At the DFT (PBEsol) level, a neutral Si-on-Ge antisite (next to 2 Ge and 2 Si) in Ge2Si (space group F222) (-1% biaxial strain in the (110) plane (cubic {100}), 30-atom supercell, Si-rich conditions) shows a formation enthalpy of 0.01 eV.
At the MACE-MPA-0 (machine-learned potential) level, CoGe(110) (space group Pm-3m) (12.2 Å thin film) shows a surface energy per unit area of 0.52 J m-2.
At the DFT (LDA) level, the (11-20) surface of PbSi5 (space group P3m1) (8.0 Å film) (remark: doubtful: it includes the strain energy of another functional's geometry) shows a surface energy per unit area of 1.16 J m-2.
Measurements on bulk Cs2O (R-3m) find a band gap of 2.0 eV (approximate). According to PBE0@PBE, the (11-20) surface of Cs2O (space group R-3m) (12.8 Å film) has a calculated electronic band gap of 2.53 eV.
According to hybrid DFT (HSE06), a 2D sheet of α-GaGeTe (1-layer slab) has an EA of 3.77 eV.
According to DFT (PBEsol), the (001) surface of Ag4WO4 (space group I4/mmm) (9.7 Å film) (remark: doubtful: it includes the strain energy of another functional's geometry) has a surface energy per unit area of 0.30 J m-2.
At the DFT (LDA) level, ZrSn3S8 (space group P-3m1) (remark: doubtful: it includes the strain energy of another functional's geometry) shows a ΔH_f of -0.74 eV per atom.
At the DFT (PBEsol) level, HfTi2ZrO8 (space group P422) shows an average electronic part of the relative permittivity of 6.190, a n_avg (long-wavelength limit, mean over directions) of 2.488 and a birefringence (n_e − n_o) of 0.145.
According to PET-MAD-S 1.6 (machine-learned potential), Al4P3As (space group R3m) has a lowest zone-center optical phonon frequency (negative if imaginary) of 71.10 cm^-1.
At the PET-OMat-S (machine-learned potential) level, TaAg4W3 (space group Im-3m) shows a volume of 16.9 A^3/atom.
According to HSE06@PBE, a 2D sheet of WSSe (space group R3m) (3-layer-thick film) (remark: doubtful) has an EA of 2.97 eV.
Experiment gives bulk MgGeO3 (Pbca) an optical gap of 5.68 eV (polycrystal, 295 K, diffuse reflectance). According to DFT (PBE), the (001) surface of MgGeO3 (space group C2/m) (11.9 Å film) has a calculated electronic band gap of 2.55 eV.
At the PBEsol+U level, TiSnO4(100) (space group I-4m2) (5.8 Å thin film) shows an IP of 6.42 eV.
At the optB86b-vdW level, the (11-20) surface of hexagonal La2O2S (space group P-3m1) (8.1 Å film) shows an IP of 4.39 eV.
At the DFT (PBEsol) level, Zr2Ni2In (space group P4/mbm) shows a ΔH_f of -0.55 eV per atom.
At the DFT (PBEsol) level, a (001) slab of HfC (about 12 Å thick, with zirconium in place of the outermost hafnium) shows a density of states within about 0.2 eV of the Fermi energy of 0.157 states/eV per atom.
At the DFT (PBE) level, PbSnSSe(11-20) (space group R3m) (8.5 Å thin film) shows an IP of 4.52 eV.
At the PBE+rVV10L+U level, a 2D sheet of VOBr (remark: doubtful: the run may have ended in a false, metastable or unconverged electronic or spin state) shows a calculated electronic band gap of 0.00 eV.
At the vdW-DF2 level, a 2D sheet of CrIBr2 shows an EA of 4.52 eV.
According to PET-OMat-S (machine-learned potential), In3Ga2P3As2 (space group R3m) has an elastic constant C44 of 29.02 GPa, a Poisson's ratio ν_H in the Hill approximation of 0.264, a hardness (Vickers, empirical estimate) of 4.923 GPa, a longitudinal wave speed c_L in a polycrystal of 4.629 km s⁻¹, a polycrystalline shear wave velocity of 2.620 km s⁻¹ and a Θ_D (elastic) of 295.1 K.
According to DFT (PBE), a neutral Mo vacancy defect (6-fold site) in Mo3B2 (space group P4/mbm) (B-rich limit, 30-atom supercell) has a formation enthalpy of 1.99 eV.
According to DFT (PBEsol), a C-for-N substitution (site 4 of 4) in ordered Ge1.5Si1.5N4 (space group Imm2) (sublattice concentration 1/16) (remark: doubtful: it includes the strain energy of another functional's geometry) has a substitution energy of 3.68 eV.
According to PET-MAD-S 1.6 (machine-learned potential), PtPdSe2S2(010) (space group P21/c) (8.3 Å thin film) has a surface energy per unit area of 0.55 J m-2.
At the PBE+D3(BJ) level, a sheet of TaMoSe4 (space group Pmmn) (1 layer) shows a density of states within about 0.2 eV of the Fermi energy of 0.610 states/eV per atom.